Simulation summary

A 2D sheet of GeS4Sb2 (in-plane strain: +0.5%, biaxial) was studied in RPBE (remark: doubtful), where its ionization energy equals 4.92 eV. Within PET-OMat-S (machine-learned potential), C2Rh6S2Sc (space group Pm, no. 6) (+3% biaxial (100) strain at constant perpendicular cell length) is found to have an energy relative to the unstrained cell of 17.80 meV/atom and a mean in-plane stress, positive in tension of 6.359 GPa. Within PBEsol, CdMg2O4Zn (space group Pm, no. 6) (-2% (001) biaxial strain) is found to have a longest distance from Mg to its first shell of neighbours of 2.015 Å and a strain normal to the (001) plane of 2.239 %. As measured, Ba2O4Pb (I4/mmm) at ambient pressure has a volume of 17.44 Å³/atom (diffraction). Ruddlesden-Popper Ba2O4Pb (space group I4/mmm, no. 139) (pressure: 5 GPa) was studied in PET-OMat-S (machine-learned potential), where its volume equals 17.5 Å³/atom. Within BLYP, Sb2Th (space group P4/nmm, no. 129) is found to have a density of states within about 0.2 eV of the Fermi level of 0.422 states/eV per atom. BiNbO6Pb2 (space group Pmm2, no. 25) was studied in MACE-MPA-0 (machine-learned potential), where its lowest optical phonon at the zone centre (negative if imaginary) equals -118.4 cm⁻¹. MnC2O6 (space group P21/c) (spins alternating (001) planes) was studied in LDA, where its net moment equals 0.00 μB/atom. Ni2Cu3Al3 (space group P4mm) (at 15 GPa) was studied in r2SCAN, where its density of states within about 0.2 eV of the Fermi level equals 0.346 states/eV per atom. Within PBE, FeMnP2 (space group Pmn2_1, no. 31) is found to have a net moment of 0.23 μB/atom. Within LDA, Cr3Si-type Nb3Os is found to have a density of states within about 0.2 eV of the Fermi level of 0.679 states/eV per atom. Within RPBE, Fe2MnNi9 (space group P4/mmm, no. 123) (+2.25% biaxial (001) strain at constant perpendicular cell length) is found to have a density of states within about 0.4 eV of the Fermi level of 0.770 states/eV per atom, a spin polarisation near the Fermi level of -42.52 % and a largest spin moment on one atom of 3.285 μB. Within PBE0@PBE, Fe2P-type BaCl2 (ε_[0001] = -1%, uniaxial) is found to have a calculated band gap of 6.56 eV. Within r2SCAN, Si2TiZr (space group Pmn2_1, no. 31) (ε_[010] = -4.5%, uniaxial) is found to have a lattice constant a of 3.781 Å, a lattice constant b of 6.451 Å, a lattice constant c of 5.213 Å, a density of 5.100 g/cm³, a mean distance to the nearest neighbour of 2.536 Å and a shortest distance from Ti to its first shell of neighbours of 2.564 Å. CdO2Sn (space group P4mm, no. 99) was studied in HSE06@PBE, where its calculated smallest direct gap equals 1.480 eV. Within PBE0, CdMgTe2 (space group I-42d, no. 122) (+3% strain along the [001] axis, no transverse cell relaxation) is found to have a calculated smallest direct gap of 2.883 eV. Within LAK, Ge2NiPd (space group P2_1/m, no. 11) is found to have a density of states within about 0.2 eV of the Fermi level of 0.340 states/eV per atom.